First-principles data

We ran r²SCAN on Te substituting for Se (next to 1 Ag) in CaLaAgSe3 (space group P21/m) (1 in 12) and found that its a-axis length is 8.566 Å, its unit cell dimension b is 4.203 Å, its c lattice constant is 9.400 Å, its mean nearest-neighbor distance d$_{NN}$ of the dopant site is 2.792 Å and its change in cell volume per atom is 1.781 %. When an yttrium-on-lanthanum substitution (YLa) in Au$_2$GaLa$_2$ (space group #127) (1 in 12) is calculated with r²SCAN, the a-axis length is 8.016 Å, the c lattice constant is 3.977 Å, the avg. dopant–NN distance (10 neighbors) is 3.202 Å and the change in cell volume per atom is -1.066 %. When Ba$_2$GeO$_4$ (space group #40) is calculated with HSE06, the a-axis length is 8.188 Å, the unit cell dimension b is 10.11 Å, the c lattice constant is 6.070 Å, the ρ is 5.437 g/cc, the mean nearest-neighbor separation is 1.989 Å and the mean Ge–neighbor distance (4 nearest neighbors) is 1.762 Å. In the lab, Ba2GeO4 (orthorhombic, Pnma) shows a density of 5.71 g/cm³. We ran r²SCAN on a molybdenum-on-titanium substitution (MoTi) in beta-Al$_2$O$_5$Ti (1 in 6) and found that its a-axis length is 3.589 Å, its unit cell dimension b is 9.376 Å, its c lattice constant is 9.733 Å, its avg. dopant–NN distance (6 neighbors) is 2.026 Å and its change in cell volume per atom is 0.885 %. When Sn substituting for In (site 1 of 6) in In3N2As (space group P3m1) (1 in 18) is calculated with r²SCAN, the a-axis length is 3.779 Å, the c lattice constant is 18.78 Å, the mean nearest-neighbor distance d$_{NN}$ of the dopant site is 2.132 Å and the change in cell volume per atom is 0.528 %. When Nb substituting for Ta in Ba2TaRuO6 (space group Fm-3m) (1 in 4) is calculated with r²SCAN, the a-axis length is 8.106 Å, the avg. dopant–NN distance (6 neighbors) is 2.003 Å and the change in cell volume per atom is -0.037 %. We ran PBEsol on a slab model of the (110) surface of Hf$_2$MnRh (about 9 Å thick) and found that its a-axis length is 4.487 Å, its unit cell dimension b is 6.346 Å, its mean nearest-neighbor separation is 2.693 Å and its distance between the outermost atomic planes is 6.811 Å. We ran r²SCAN on Ag$_3$C$_6$K$_2$N$_6$Na (space group #162) and found that its a-axis length is 6.880 Å and its c lattice constant is 8.688 Å. In the lab, it shows a = 7.051, c = 8.577 Å (diffraction). We ran r²SCAN on a sulfur-on-tellurium substitution (STe) (8-fold site) in GeNi$_6$Te$_2$ (space group #107) (1 in 8) and found that its a-axis length is 3.658 Å, its c lattice constant is 18.98 Å, its avg. dopant–NN distance (8 neighbors) is 2.377 Å and its change in cell volume per atom is -1.808 %. When a tungsten-on-nickel substitution (WNi) in γ-Ni$_2$O$_4$Si (25% W) is calculated with r²SCAN, the a-axis length is 8.210 Å, the avg. dopant–NN distance (6 neighbors) is 2.124 Å and the change in cell volume per atom is 6.321 %. We ran r²SCAN on Mo$_2$Nb$_3$W$_3$ (space group #71) and found that its a-axis length is 4.524 Å, its unit cell dimension b is 4.541 Å and its c lattice constant is 12.83 Å. We ran r²SCAN on L12 AlFe$_3$ (space group #221) and found that its a-axis length is 3.643 Å, its ρ is 6.680 g/cc, its mean nearest-neighbor separation is 2.576 Å and its mean Al–neighbor distance (12 nearest neighbors) is 2.576 Å. As measured, AlFe3 (DO3, Fm-3m) has a density of 6.72 g/cm³ (listed for Cr-containing AlFe3 (about 5% Cr, minor Mo, Nb, Zr, B)). When a tantalum-on-molybdenum substitution (TaMo) in Br$_5$MoORb$_2$ (space group #107) (1 in 4) is calculated with HSE06, the a-axis length is 7.561 Å, the c lattice constant is 10.57 Å, the mean nearest-neighbor distance d$_{NN}$ of the dopant site is 1.724 Å and the change in cell volume per atom is 0.255 %. When an antimony-on-silicon substitution (SbSi) (site 4 of 4) in O$_2$Si (space group #5) (12.5% Sb) is calculated with PBEsol, the a-axis length is 7.829 Å, the unit cell dimension b is 11.47 Å, the c lattice constant is 4.938 Å, the avg. dopant–NN distance (4 neighbors) is 1.982 Å and the change in cell volume per atom is 1.533 %. When Ag$_2$La$_5$Zn (space group #140) is calculated with r²SCAN, the a-axis length is 8.652 Å and the c lattice constant is 12.48 Å. When S substituting for O (6-fold site) in La2CuO4 (space group Cmce) (1 in 16) is calculated with r²SCAN, the a-axis length is 5.539 Å, the unit cell dimension b is 13.20 Å, the c lattice constant is 5.553 Å, the avg. dopant–NN distance (2 neighbors) is 2.095 Å and the change in cell volume per atom is 6.510 %. When a nitrogen-on-oxygen substitution (NO) (5-fold site) in Ba$_3$O$_9$SrTa$_2$ (space group #176) (1 in 18) is calculated with r²SCAN, the a-axis length is 6.107 Å, the c lattice constant is 15.42 Å, the avg. dopant–NN distance (2 neighbors) is 2.182 Å and the change in cell volume per atom is 0.429 %. When a zinc-on-gallium substitution (ZnGa) in AuGaSc (space group #189) (11.1% Zn) is calculated with r²SCAN, the a-axis length is 7.325 Å, the c lattice constant is 3.512 Å, the avg. dopant–NN distance (4 neighbors) is 2.680 Å and the change in cell volume per atom is -0.295 %. When a selenium-on-germanium substitution (SeGe) in GeSb$_2$Te$_4$ (space group #160) (1 in 4) is calculated with r2SCAN+rVV10, the a-axis length is 4.241 Å, the c lattice constant is 43.19 Å, the avg. dopant–NN distance (3 neighbors) is 2.795 Å and the change in cell volume per atom is 1.620 %. We ran HSE06 on MgPb$_2$S$_2$Se (space group #164) and found that its a-axis length is 4.068 Å, its c lattice constant is 10.20 Å, its ρ is 6.606 g/cc, its mean nearest-neighbor separation is 2.855 Å and its minimum interatomic distance is 2.716 Å. When a fluorine-on-oxygen substitution (FO) (site 4 of 4) in Ba$_2$Nb$_5$O$_9$ (space group #123) (1 in 18) is calculated with r²SCAN, the a-axis length is 4.194 Å, the c lattice constant is 12.23 Å, the avg. dopant–NN distance (3 neighbors) is 2.231 Å and the change in cell volume per atom is 0.624 %. When Co$_5$Cu (space group #31) is calculated with PBEsol, the a-axis length is 2.471 Å, the unit cell dimension b is 11.99 Å and the c lattice constant is 4.266 Å. We ran r2SCAN+D3(BJ) on a chlorine-on-selenium substitution (ClSe) (site 2 of 4) in Hf$_2$Se$_8$TaTi (space group #10) (1 in 16) and found that its a-axis length is 6.325 Å, its unit cell dimension b is 3.647 Å, its c lattice constant is 12.36 Å and its change in cell volume per atom is 0.645 %. We ran r²SCAN on Hf$_2$NbO$_8$Ti (space group #65) and found that its a-axis length is 6.700 Å, its unit cell dimension b is 6.784 Å and its c lattice constant is 6.322 Å.